Q: What does r2SCAN+SOC give for L12 Pt3Ti?
A: The calculated E_gap is 0.00 eV.

Task: estimate the hybrid DFT (HSE06) result for Bi2In4Li2Se3S [C2].
Answer: calculated E_gap 0.00 eV

Task: estimate the hybrid DFT (HSE06) result for TiNi2Si3 [I4/mmm].
Answer: calculated E_gap 0.00 eV

Q: What does hybrid DFT (HSE06) give for a film, in (10-11) orientation, of SiO2 (silica) (ca. 14 Å thick)?
A: The calculated E_gap is 3.93 eV.

Q: What does hybrid DFT (HSE06) give for NaAg3ZrSe3S [R3m]?
A: The calculated E_gap is 2.10 eV.

Task: estimate the hybrid DFT (HSE06) result for a (010)-oriented ordered InP0.25As0.75 surface [Pmn21] (17.1 Å thick film).
Answer: calculated E_gap 1.15 eV

Q: What does HSE12 give for BaZnO2 (barium zincate) [Pna21]?
A: The calculated E_gap is 4.21 eV.

Q: What does HSEsol give for a (100)-oriented AlSiP3 surface [Pnma] (8.8 Å thick film) (remark: doubtful: the cells may differ in a second way, such as a distortion that only some of them made, so their differences needn't come from the stated change)?
A: The calculated E_gap is 1.05 eV.

Task: estimate the DFT (LDA) result for a (110)-oriented chalcopyrite ZnSiSb2 surface (6.4 Å thick film).
Answer: calculated E_gap 0.00 eV

Q: What does SCAN0 give for potassium sodium gold phosphide (KNa2Au3P2) [R-3m]?
A: The calculated E_gap is 1.53 eV.

Task: estimate the HISS+SOC result for a (110)-oriented intermetallic Zr3Au surface [P4/mmm] (4.5 Å thick film).
Answer: calculated E_gap 0.00 eV
Measurements on bulk Zr3Au (Pm-3n) find a band gap of 0 eV (a metal, no gap).

Q: What does SCAN+rVV10 give for a (001)-oriented intermetallic CaRhSn2 surface [Cmcm] (14.9 Å thick film)?
A: The calculated E_gap is 0.00 eV.

Q: What does DFT (PBEsol) give for intermetallic Mn5Fe2 [C2/c]?
A: The calculated E_gap is 0.00 eV.

Q: What does rMGGAC give for a sheet of HfTaSe2Te2 [P2/m] (2 layers)?
A: The calculated E_gap is 0.00 eV.

Task: estimate the DFT (PBEsol) result for BeH2 [I-42d].
Answer: calculated E_gap 3.85 eV

Task: estimate the HISS result for the (10-10) surface of Fe3Al2Si [P63/mmc] (4.1 Å film).
Answer: calculated E_gap 0.00 eV